When SiO2 (C2221) (+1.2% shear strain between [100] and [010]) is calculated with DD-r2SCANH, the theoretical smallest direct gap is 10.57 eV. In experiments on unstrained SiO2 (P42/mnm), the optical gap is 8.75 eV (single crystal, 290 K, optical absorption threshold). We ran HSE06 on orthorhombic MgHgS$_{2}$ (Pmc2$_{1}$) and found that its theoretical smallest direct gap is 2.238 eV. When Pb4SnTe5 (I4/mmm) is calculated with optB88-vdW, the theoretical smallest direct gap is 0.559 eV. Experiment gives Pb0.8Sn0.2Te (alloy, Fm-3m) a band gap of 0.21 eV (300 K, p-type, electrolyte contact, near-surface region, capacitance-voltage extrapolation). When rhombohedral In$_{3}$Al$_{2}$PAs$_{4}$ (R3m) is calculated with DD-r2SCANH, the theoretical smallest direct gap is 1.395 eV. We ran LDA on orthorhombic YSF (Pnma) ((001) in-plane biaxial strain of -3%) and found that its theoretical smallest direct gap is 3.199 eV. We ran r2SCAN on CaLuLiS3 (C2/m) and found that its theoretical smallest direct gap is 2.225 eV. When InGa2N3 (Imm2) (at 7.5 GPa) is calculated with HSE06, the theoretical smallest direct gap is 2.115 eV. We ran HSE06 on Hg2Zn4TeSSe4 (#5) (sheared by +2.4% between the [100] and [010] axes) and found that its theoretical smallest direct gap is 1.258 eV, its energy relative to the unstrained cell is 1.500 meV/atom and its shear stress is 0.786 GPa. When Al5P2As2Sb (R3m) (at 6 GPa) is calculated with HSE06, the theoretical smallest direct gap is 1.701 eV. When trigonal Sn$_{3}$PtS$_{4}$Se$_{4}$ (P3m1) is calculated with DD-r2SCANH, the theoretical smallest direct gap is 1.977 eV. We ran HSE06 on double perovskite LiLa$_{2}$NbO$_{6}$ and found that its theoretical smallest direct gap is 5.232 eV. When monoclinic KNaZnO$_{2}$ (C2/c) is calculated with HSE06, the theoretical smallest direct gap is 3.396 eV. We ran r2SCAN0 on HgTe (P3221) (+1.2% shear strain between [11-20] and [0001]) and found that its theoretical smallest direct gap is 2.209 eV. Experimentally, unstrained HgTe (F-43m) has a band gap of 0.0 eV (300 K). When orthorhombic TiSi$_{3}$C$_{4}$ (Amm2) (+0.75% [010] uniaxial strain) is calculated with HSE06, the theoretical smallest direct gap is 2.530 eV. We ran HSE12s on rhombohedral MgCdZnS$_{3}$ (R3m) and found that its theoretical smallest direct gap is 2.979 eV. When K2PdS2 (Cmc21) is calculated with HSEsol, the theoretical smallest direct gap is 2.746 eV and the hole mass (harmonic mean over directions) is 1.362 m_e. When trigonal GaAl$_{2}$Sb$_{3}$ (P3m1) is calculated with GW (G₀W₀@PBE), the theoretical smallest direct gap is 0.972 eV. We ran r2SCAN+rVV10 on tetragonal BiNbO$_{4}$ (I4$_{1}$/a) and found that its theoretical smallest direct gap is 3.392 eV. Measurements on BiNbO4 (P-1) find a band gap of 3.36 eV (powder, diffuse reflectance). We ran optB86b-vdW on Pb6CdSTe6 (R3m) and found that its theoretical smallest direct gap is 0.659 eV. When Na2Ga2OSe3 (C2) is calculated with HSE06, the theoretical smallest direct gap is 3.011 eV. We ran PBE0-1/3 on ZrGe2C3 (Imm2) (on the lattice of ZrSi2C3) and found that its theoretical smallest direct gap is 2.560 eV. When trigonal KMgAsCl$_{6}$ (P312) is calculated with PBEsol+D3, the theoretical smallest direct gap is 3.458 eV. We ran HSE06 on tetragonal B$_{3}$N$_{2}$P (I$\bar{4}$m2) (+1.5% biaxial strain parallel to (110), zero out-of-plane strain) and found that its theoretical smallest direct gap is 2.699 eV. We ran HSE06 on monoclinic AlVO$_{4}$ (C2/m) and found that its theoretical smallest direct gap is 4.376 eV. We ran PBEsol on monoclinic GaAlSb$_{2}$ (C2/m) (remark: doubtful: the gap is so narrow that the bands may be crossed or inverted) and found that its theoretical smallest direct gap is 0.421 eV. When triclinic ZnCdSn$_{2}$P$_{3}$As (P1) (+2% biaxial strain parallel to (001), zero out-of-plane strain) is calculated with HSE06, the theoretical smallest direct gap is 0.909 eV, the energy relative to the unstrained cell is 8.631 meV/atom and the mean in-plane stress, positive in tension is 2.667 GPa. When gamma-TeO$_{2}$ (P2$_{1}$2$_{1}$2$_{1}$) (under +4.5% shear between [010] and [001]) is calculated with r2SCAN, the theoretical smallest direct gap is 3.658 eV. In the lab, unstrained TeO2 (alpha-TeO2 (paratellurite), P41212) shows a smallest direct gap of 3.79 eV (powder, diffuse reflectance spectroscopy). We ran DD-r2SCANH on orthorhombic RbHS (Cmcm) (3 GPa, relaxed from Cmcm) and found that its theoretical smallest direct gap is 5.997 eV. When hexagonal Ga$_{2}$AlAs$_{3}$ (P6$_{3}$mc) is calculated with AM05, the theoretical smallest direct gap is 0.729 eV. We ran r2SCAN+rVV10 on 1T-HfSe2 (P-3m1) (-0.75% biaxial strain in the (0001) plane) and found that its theoretical smallest direct gap is 1.754 eV. In the lab, unstrained HfSe2 (1T, P-3m1) shows a smallest direct gap of 2.02 eV (reflectivity). We ran HSE06 on B1 InN (+0.5% [111] uniaxial strain) and found that its theoretical smallest direct gap is 1.886 eV, its energy relative to the unstrained cell is 0.327 meV/atom and its uniaxial stress, positive in tension is 1.682 GPa. Experimentally, unstrained InN (P63mc) has a band gap of 0.68 eV (300 K, direct). When tetragonal ZnTa$_{2}$O$_{6}$ (P4$_{2}$/mnm) (-1.5% [001] uniaxial strain) is calculated with TASK, the theoretical smallest direct gap is 4.000 eV. Measurements on unstrained ZnTa2O6 (Pbcn) find a band gap of 4.36 eV.